{"formula": "W", "sg": "Im-3m", "case": "+1% uniaxial strain along [111]", "xc": "r2SCAN", "volume [Å³/atom]": 16.0, "experimental value": "unstrained W (Im-3m): volume 15.85 Å³/atom (diffraction)"}
{"formula": "gamma-MoC", "sg": "P-6m2", "case": "+3% biaxial strain in the (10-10) plane", "xc": "MS2", "volume [Å³/atom]": 10.7}
{"formula": "trigonal beryllium telluride (BeTe)", "sg": "P-3m1, no. 164", "xc": "MACE-MPA-0+D3(BJ) (machine-learned potential)", "volume [Å³/atom]": 23.5}
{"formula": "tetragonal Ta2Si3C4Ge", "sg": "I-4m2, no. 119", "case": "-4.5% equibiaxial strain in (110)", "xc": "PBEsol", "volume [Å³/atom]": 13.0}
{"formula": "rhombohedral indium aluminum arsenide (In3Al2As5)", "sg": "R3m, no. 160", "case": "3 GPa", "xc": "SevenNet-l3i5+D3(BJ) (machine-learned potential)", "volume [Å³/atom]": 25.1}
{"formula": "chalcostibite CuSbS2", "sg": "Pnma", "case": "at 2 GPa", "xc": "PET-OMat-S (machine-learned potential)", "volume [Å³/atom]": 20.5, "experimental value": "CuSbS2 (Pnma) at ambient pressure: volume 20.69 Å³/atom (diffraction)"}
{"formula": "VSn2S5Se", "sg": "P3m1", "xc": "r2SCAN+D3(BJ)", "volume [Å³/atom]": 21.9}
{"formula": "orthorhombic vanadium chromium boride (VCrB4)", "sg": "Pmmm, no. 47", "xc": "r2SCAN+rVV10", "volume [Å³/atom]": 7.8}
{"formula": "cubic europium iron hydride (Eu2FeH6)", "sg": "Fm-3m, no. 225", "case": "-1% equibiaxial strain in (001)", "xc": "PBEsol", "volume [Å³/atom]": 9.9}
{"formula": "Ta4NbMo", "sg": "Amm2", "xc": "r2SCAN", "volume [Å³/atom]": 17.6}
{"formula": "cubic PtAg3 intermetallic", "sg": "Pm-3m, no. 221", "xc": "PBEsol+SOC", "volume [Å³/atom]": 16.1}
{"formula": "orthorhombic hafnium vanadium germanide (HfVGe2)", "sg": "Imm2, no. 44", "xc": "LDA", "volume [Å³/atom]": 17.0}